crystal & symmetry & method & remark & highest zone-center phonon [cm-1] & measured \\
\hline
PdSi3P4 & I-42m & r2SCAN+rVV10 & without LO-TO splitting & 505 & - \\
Be2AlF7 (beryllium aluminum fluoride) & P6_3/m & r2SCAN+rVV10 & without LO-TO splitting & 975 & - \\
RbB2F7 & C2 & r2SCAN+rVV10 & without LO-TO splitting & 1231 & - \\
LuPO4 & P6222 & r2SCAN & without LO-TO splitting & 1141 & LuPO4 (I41/amd): highest zone-centre phonon 1069 cm⁻¹ (single crystal, polarized micro-Raman at room temperature) \\
elpasolite Cs2KAlF6 & Fm-3m & r2SCAN & without LO-TO splitting & 553 & - \\
AgCN & R3m & r2SCAN & without LO-TO splitting & 2218 & highest zone-centre phonon 2164 cm⁻¹ (powder, infrared spectroscopy) \\
Lu8Os3O12F24 & P-4m2 & r2SCAN & without LO-TO splitting & 1035 & - \\
Ba2SeCl2 & P-3m1 & r2SCAN+rVV10 & without LO-TO splitting & 179 & - \\
BaSrO2 (barium strontium oxide) & R-3m & r2SCAN & without LO-TO splitting & 411 & - \\
MgIn2SnAs4 (magnesium indium tin arsenide) & I-42m & r2SCAN+rVV10 & without LO-TO splitting & 296 & - \\
Cs2PtP2 (cesium platinum phosphide) & Cmcm & r2SCAN+rVV10 & without LO-TO splitting & 507 & - \\
ThRuTe (thorium ruthenium telluride) & F-43m & r2SCAN & without LO-TO splitting & 151 & - \\
SrGeF & R-3m & r2SCAN & without LO-TO splitting & 274 & - \\
LiRaF3 (lithium radium fluoride) & P4/nmm & HSE06 & without LO-TO splitting & 551 & - \\
natroaphthitalite (KNa3(SO4)2) & - & r2SCAN+rVV10 & without LO-TO splitting & 1210 & - \\
rhombohedral K2LiAlF6 & R-3m & r2SCAN+rVV10 & without LO-TO splitting & 693 & - \\
YTiNbO6 (yttrium titanium niobium oxide) & P2_1/c & r2SCAN & without LO-TO splitting & 865 & - \\
WMoO6 (tungsten molybdenum oxide) & P2_1 & r2SCAN+rVV10 & without LO-TO splitting & 1051 & - \\
Li6CaBr8 (lithium calcium bromide) & Fm-3m & r2SCAN & without LO-TO splitting & 341 & - \\
Sc2WO6 & Pbcn & r2SCAN & without LO-TO splitting & 854 & - \\
TlAlS2 & C2/c & r2SCAN+rVV10 & without LO-TO splitting & 499 & - \\
Cd2GeSe4 & I-4 & r2SCAN+rVV10 & without LO-TO splitting & 284 & - \\
Na2BaOsH6 & F-43m & r2SCAN & without LO-TO splitting & 1957 & - \\
Ba3Ce2O7 (barium cerium oxide) & Cmc2_1 & r2SCAN & without LO-TO splitting & 663 & - \\